PBEsol predicts that Ag₄Al [Immm] has a volume of 16.3 Å³/atom.
r²SCAN+rVV10 gives PdSeO3 [P21/m] a volume of 15.0 Å³/atom. Measurements on it find a volume of 15.14 Å³/atom (193 K, diffraction).
PBEsol gives Mg₂CoAl₃ [P6₃/mmc] a volume of 16.0 Å³/atom.
r²SCAN predicts that NaBaAgSnTe₄ [I4̄] has a volume of 35.8 Å³/atom.
vdW-DF-cx gives YZrO₂ [P4/mmm] a volume of 12.7 Å³/atom.
LDA predicts that NbNiSi [P4/nmm] has a volume of 13.1 Å³/atom.
PBEsol predicts that baddeleyite-type TiO2 [P21/c] (-1.5% biaxial strain in the (001) plane) has a volume of 9.4 Å³/atom. Experiment gives unstrained TiO2 (P21/c) a volume of 8.68 Å³/atom (diffraction).
r²SCAN predicts that Au₃ZnAl₂ [P4/mmm] has a volume of 15.9 Å³/atom.